TiNbCoAl$_3$ (Amm2) by DFT (PBEsol) → magnetic moment 0.12 μB per atom
Ge$_5$Si$_9$ (Cm) by GFN1-xTB (tight binding) → lowest optical phonon at the zone centre (negative if imaginary) 69.81 cm⁻¹
ordered Mg$_{0.25}$Cd$_{0.25}$Zn$_{0.5}$O (P3m1), pressurized to 4 GPa by HSE06@PBE → calculated smallest direct gap 2.062 eV
tetradymite-type Sb$_2$SeTe$_2$ by PBE+D3(BJ) → lattice constant a 4.188 Å, lattice constant c 29.31 Å, density 6.464 g/cm³, mean distance to the nearest neighbour 2.987 Å; vs experimental value: a = 4.178, c = 29.896 Å (rhombohedral tetradymite, 300 K, hexagonal setting, powder XRD)
La$_2$ScTiO$_6$ (P4/mmm), pressurized to 4.5 GPa by DFT (PBE) → calculated band gap 0.00 eV
TiVO$_4$ (P2$_1$/c), +1.5% equibiaxial strain in (001) by DFT-LDA → calculated band gap 0.00 eV
Fe$_3$NiB$_2$ (Fmm2), -2% equibiaxial strain in (001) by DFT (PBEsol) → density of states within about 0.2 eV of the Fermi level 0.819 states/eV per atom, spin polarisation near the Fermi level -5.75 %, largest spin moment on one atom 1.677 μB
NaTlO (P6$_3$mc), +0.5% equibiaxial strain in (0001) by r2SCAN meta-GGA → hole mass (harmonic mean over directions) 1.706 m_e, energy relative to the unstrained cell 0.221 meV/atom, mean in-plane stress, positive in tension 0.484 GPa
MgZnHfSnO$_6$ (R3), -1.2% strain applied along the [0001] axis by SCAN → volume 11.1 Å³ per atom
C15 CaPt$_2$ (Fd-3m) by DFT (PBE) → density 12.46 g/cm³, mean distance to the nearest neighbour 2.883 Å, lattice constant a 7.712 Å, mean distance from the Pt site to its 6 nearest neighbours 2.726 Å; vs experimental value: a = 7.629 Å (C15 Cu2Mg type)
BiGaO$_3$ (I4/mcm) by r2SCAN meta-GGA → volume 11.5 Å³ per atom
GaCrP (P-62m) by DFT (PBEsol) → volume 12.8 Å³ per atom
CSi$_3$ (P3m1), under uniaxial strain of +1% in the [0001] direction, other dimensions fixed by GFN1-xTB (tight binding) → density of states within about 0.2 eV of the Fermi level 0.054 states/eV per atom, energy relative to the unstrained cell 1.473 meV/atom, uniaxial stress, positive in tension 2.726 GPa
ordered Hf$_{0.25}$Ti$_{0.75}$Si (Pm) by DFT (PBEsol) → lattice constant a 5.035 Å, lattice constant b 3.654 Å, lattice constant c 6.563 Å, density 5.976 g/cm³, mean distance to the nearest neighbour 2.492 Å, β of the conventional cell 90.53 °
ZrAg (Pm-3m) by rVV10 → density of states within about 0.2 eV of the Fermi level 1.576 states/eV per atom, mean Fermi velocity 2.749 10⁵ m/s, energy relative to the P4/nmm structure 153.3 meV/atom
Ti$_{12}$In$_2$TlSn (P-6m2), +1.5% strain applied along the [0001] axis by DFT (PBEsol) → volume 17.6 Å³ per atom